DFT results

formula; symmetry; case; method; remark; result; measured
Sr2HfPbO6; Fm-3m; -; PBE; -; "stiffness matrix element C44 54.50 GPa; Hill-averaged Poisson ratio 0.285; longitudinal sound velocity vl (polycrystalline) 5.542 km s⁻¹; transverse elastic wave velocity in the polycrystal 3.038 km s⁻¹; Debye temperature derived from elastic moduli 409.6 K"; -
ordered Zr0.5Ti0.5O2; P-4m2; under 20 GPa pressure; TPSS; -; volume 10 Å³ per atom; -
YScInN3; I4mm; -; r²SCAN; without LO-TO splitting; ω_max(Γ) 594 cm⁻¹; -
monoclinic rubidium tantalate; C2/m; +2.4% [010] uniaxial strain; PBEsol; -; "cell parameter a 9.533 Å; lattice parameter b 8.720 Å; c-axis lattice parameter 8.067 Å; theoretical density 6.254 g/cm³; avg. NN distance rNN 2.092 Å; smallest first-neighbour distance of oxygen 1.823 Å"; RbTaO3 (C2/m): a = 9.589, b = 8.505, c = 8.135 Å (X-ray diffraction, on the paper's own axes)
CaGa5; F-43m; -; PBE+D4; -; DOS(EF) 0.584 states/eV per atom; -
RuNi2Pb; Fm-3m; -; PBE; -; "D(E) averaged from about 0.2 eV below to about 0.2 eV above EF 1.470 states/eV per atom; avg. Fermi velocity vF 1.550 10⁵ m/s"; -
Li6SbPTe8; Amm2; -; HSE06; -; theoretical energy band gap 0.4 eV; -
SnSi3C4; P3m1; -; GW (G0W0 from PBE); -; theoretical minimum direct band gap 3.411 eV; -
ordered AlP0.6As0.4; I-4m2; -; PBE; -; theoretical energy band gap 1.4 eV; -
InGaAlP3; Cm; +1% uniaxial strain along [010]; PBEsol; -; CBM effective mass 0.36 m₀; -
ordered W0.25Mo0.75N; Fmm2; -; MACE-MPA-0 (machine-learned potential); -; "arithmetic mean of the Voigt and Reuss shear moduli 214.4 GPa; Young's modulus E in the Hill approximation 549.8 GPa; max. Γ phonon freq. (computed cell) 657.9 cm⁻¹; energy relative to the ordered C2/m structure 2.209 meV/atom; Hill-averaged Poisson ratio 0.282; longitudinal sound velocity vl (polycrystalline) 8.002 km s⁻¹"; -
Nb4V2C3N3; P3m1; +2% biaxial strain in the (11-20) plane; r²SCAN+rVV10+SOC; -; theoretical energy band gap 0.0 eV; -
AsNbO4; Cmcm; -; CHGNet 0.3.0 (machine-learned potential); without LO-TO splitting; ω_max(Γ) 742 cm⁻¹; -
LiV2O4; Fd-3m; started as Fd-3m; MACE-MPA-0 (machine-learned potential); -; relative energy E_rel (reference: P21/m structure) -55.86 meV/atom; -
CaNi4C; P6/mmm; -; PBE; -; E_form -0.1 eV per atom; -
LiPd4PBi2; P4/mmm; -; PBEsol; -; "theoretical density 7.904 g/cm³; avg. NN distance rNN 2.533 Å; cell parameter a 3.855 Å; c-axis lattice parameter 12.46 Å; ⟨d⟩ from the Pd site to its 2 NNs 2.393 Å"; -